First-principles data

At the PBE level, orthorhombic CSiO4 (space group C2221) shows a computed VBM–CBM gap of 6.50 eV.
According to PBE, cubic SrSn3 (space group Pm-3m) has a B_0 of 41 GPa.
At the PBE level, tetragonal HfMoO5 (space group I4mm) (external pressure of 7.5 GPa) shows a computed minimum direct band gap of 1.119 eV.
At the SevenNet-l3i5+D3(BJ) (machine-learned potential) level, trigonal CdZnS2 (space group P3m1) (+2% uniaxial strain parallel to [0001]) shows a mean atomic volume of 22.4 Å³/atom.
In experiments on SrRuO3 (orthorhombic, Pnma), the density is 6.484 g/cm³. According to LDA, orthorhombic SrRuO3 (space group Cmcm) has a D_calc of 6.799 g/cm3, an average distance from each atom to its closest neighbor of 2.072 Å, a cell length a of 3.187 Å, a unit cell dimension b of 9.882 Å, a unit-cell edge length c of 7.343 Å and a min. NN distance for Ru of 1.922 Å.
According to revPBE+D3(BJ), rhombohedral InSbS3 (space group R3m) (remark: doubtful: it includes the strain energy of another functional's geometry) has an enthalpy of formation of -0.57 eV atom⁻¹.
According to rev-vdW-DF2, monoclinic AlBP2 (space group C2/m) (external pressure of 4 GPa) has a cell length a of 10.71 Å, a unit cell dimension b of 3.227 Å, a unit-cell edge length c of 7.136 Å, a D_calc of 2.940 g/cm3, an average distance from each atom to its closest neighbor of 1.983 Å and a shortest B–neighbor distance in the first coordination shell of 1.915 Å.
At the SevenNet-0+D3(BJ) (machine-learned potential) level, 2H-SnS2 (space group P-3m1) ((0001) in-plane biaxial strain of -1.2%) shows a strain energy of 2.762 meV atom⁻¹ and an average in-plane normal stress (+ tensile, − compressive) of -1.666 GPa.
According to PBEsol, cubic Pt2SiO4 (space group Fd-3m) has a density of electronic states g(E) within roughly 0.4 eV on either side of the Fermi level of 0.984 states/eV per atom.
According to PBEsol, rhombohedral PdCo3 (space group R-3m) has an enthalpy of formation of 0.10 eV atom⁻¹.
At the PBE level, tetragonal LiBeP (space group P4/nmm) ((001) in-plane biaxial strain of +0.5%) (remark: without LO-TO splitting) shows a highest Γ-point phonon frequency of 615 cm⁻¹.
At the MACE-MPA-0 (machine-learned potential) level, tetragonal MnCo2Pt3Ni2 (space group P4mm) shows an elastic constant C44 of 114.0 GPa.
At the LDA level, tetragonal Fe3Co3Pb2C2 (space group P-4m2) shows a density of electronic states g(E) within roughly 0.2 eV on either side of the Fermi level of 0.908 states/eV per atom, an electron spin polarization in an energy window around E_F of -7.85 % and a maximum local spin moment of 0.488 Bohr magnetons.
According to PBE, rhombohedral Fe5NiO8 (space group R-3m) ((0001) in-plane biaxial strain of +0.5%) (remark: not the ground state) has a mean atomic volume of 10.8 Å³/atom.
At the Tersoff (force field) level, hexagonal GeSi3 (space group P-6m2) shows a mean atomic volume of 20.6 Å³/atom.
According to rev-vdW-DF2, monoclinic ZnSn2GeO4 (space group Cm) has a hole conductivity effective mass (directional harmonic mean) of 2.454 m_0.
According to WC, orthorhombic W5Co (space group Cmmm) (external pressure of 5 GPa) has a total magnetic moment per atom of 0.26 μB/atom.
According to PBE, trigonal NbMoN2 (space group P-3m1) ((0001) in-plane biaxial strain of +1.6%) has a mean atomic volume of 10.7 Å³/atom.
When GaN (P63mc) is measured, the band gap is 3.42 eV (wurtzite). According to HSE06, alpha-GaN has a computed VBM–CBM gap of 3.24 eV.
According to PET-OMat-S (machine-learned potential), Sn2GeSi5 (space group Pm) has a mean atomic volume of 24.2 Å³/atom.
In the lab, HAlO2 (Pnma) shows a volume of 7.38 Å³/atom (diffraction). According to LAK, pyrite-type HAlO2 has a mean atomic volume of 6.8 Å³/atom.
According to PET-MAD-S 1.6+D3(BJ) (machine-learned potential), trigonal Rb4TiPtCl12 (space group P-3m1) has a B_0 of 17 GPa.
According to PBEsol, tetragonal CrNbC2 (space group P4/mmm) has a total magnetic moment per atom of 0.42 μB/atom.
At the r2SCAN level, rhombohedral CsHgAs3O6 (space group R3) ((0001) in-plane biaxial strain of +1%) shows a computed VBM–CBM gap of 1.80 eV.